First-principles data

Formula  Space group  Case  observed  Functional  Theoretical Eg [eV]
hawleyite (cadmium sulfide)  -  (110) facet, 16.5 Å film  bulk CdS (sphalerite, F-43m): band gap 2.4 eV  HSEsol  2.2
wurtzite zinc telluride(11-20) slab  P63mc  8.6 Å film  ZnTe (P63mc): optical gap 3.13 eV (nanostructure, 1.5 nm, (11-20) face, UV-Vis absorption)  DFT-LDA  2.1
FeSi-type PtAl(001) slab  -  4.9 Å film  bulk PtAl (cubic chiral B20 (FeSi type), P213): band gap 0 eV (metallic, no gap)  WC  0.0
Al3As2Sb  P3m1  (11-20) surface, 10.3 Å film  -  r²SCAN+rVV10  0.9